[r2SCAN+rVV10, against HSE06's band edges] Cd2ZnTe3 (Cc), Co on Cd's site: acceptor ionisation energy (E_A − E_V) = 1.43 eV, energy separation between the deepest defect level and the nearest band edge = 0.33 eV
[DFT-r2SCAN] GAG garnet: formation energy = -3.52 eV atom⁻¹
[DFT-r2SCAN] Ca8Mg8SbO32As7F8 (C2), (100) facet (remark: perhaps lowered by a distortion): γ_surf = 1.11 J m⁻²
[r2SCAN+rVV10] cesium ruthenate(VI) (Pnma), (101) facet: γ_surf = 0.33 J m⁻²
[DFT-r2SCAN] Cu7Ni4Li (P4mm): calculated band gap = 0.00 eV
[r2SCAN+rVV10] tetragonal CeC2 (I4/mmm): largest atomic magnetic moment = 0.68 Bohr magnetons, saturation magnetization = 0.00 T, absolute DOS spin polarization at E_F = 0.00 %, energy of the lowest non-ferromagnetic order relative to the ferromagnetic state = -15 meV per magnetic atom [measured: ordered moment 1.74 μB (for Ce, 5 K, neutron powder diffraction)]
[derived from HSE06, and from the study of doping limits (r2SCAN, against HSE06's band edges)] TiBaN2 (P4/nmm): width of the Fermi-level window between the doping limits = 2.38 eV
[r2SCAN+rVV10] Ir2LaAs2 (P4/nmm): formation energy = -0.90 eV atom⁻¹
[r2SCAN+rVV10] SnBeAg2Te4 (I-4): compression modulus = 49 GPa
[DFT-r2SCAN] Ag7CuTa4Nb4O24 (I4mm), (001) surface (remark: perhaps lowered by a distortion): γ_surf = 0.84 J m⁻²
[DFT-r2SCAN] Zr5Si3N (P63/mcm): magnetic moment = 0.00 Bohr magnetons per atom
[DFT-r2SCAN] Ir4Ca3Ge4 (I-43m): cell volume per atom = 19.8 Å^3/atom
[DFT-r2SCAN] ReTa3 (Fm-3m), (110) facet: WF = 4.74 eV
[DFT-r2SCAN] Hf2Cs2O5 (C2/m): calculated minimum direct energy gap = 4.57 eV
[DFT-r2SCAN] SrAu4Cd2 (I4/mmm): theoretical density = 12.39 g/cm^3, formation energy ΔE_cp relative to the most competing phases = -47 meV per atom, cohesive energy = 3.03 eV atom⁻¹, density of states at the Fermi energy = 0.23 per eV per atom
[DFT-r2SCAN] BiZr2Sc (Cmcm): crystal elongation from the Wulff construction = 1, ECS flatness = 1.642, relative area of the most exposed facet family in the Wulff construction = 42 %, Wulff-averaged surface energy = 1.09 J m⁻², E_f of a 5 nm nanoparticle = -0.228 eV atom⁻¹, ECS sphericity = 0.88
[r2SCAN+rVV10] vysotskite (palladium monosulfide) (P42/m), (210) facet: γ_surf = 1.21 J m⁻²
[r2SCAN+rVV10] PbTeSe3 (P21/c): theoretical density = 6.34 g/cm^3, formation energy ΔE_cp relative to the most competing phases = 53 meV per atom, cohesive energy = 2.97 eV atom⁻¹
[r2SCAN+rVV10] La4YTe7 (Cm), (001) surface: γ_surf = 0.55 J m⁻²
[G0W0 with the Bethe-Salpeter equation (from r2SCAN)] thoreaulite (Ta2SnO6): calculated optical bandgap at the G0W0/BSE level = 3.44 eV, lowest direct excitonic transition energy from G₀W₀ and the Bethe–Salpeter equation = 3.47 eV, calculated exciton binding energy included in the optical gap = 0.32 eV
[r2SCAN+rVV10] rock-salt MgSe (Fm-3m): shear modulus G = 48 GPa, Young's modulus = 116 GPa
[the study of a defect (r2SCAN, against HSE06's band edges)] alpha-YDS (P-1), hydrogen interstitial defect: defect formation energy at mid-gap under the most favorable growth conditions = 0.97 eV
[DFT-r2SCAN] ZnGa2SnN4 (I-42m): magnetic moment = 0.00 Bohr magnetons per atom
[DFT-r2SCAN] Pd3Hf (Pm-3m): calculated band gap = 0.00 eV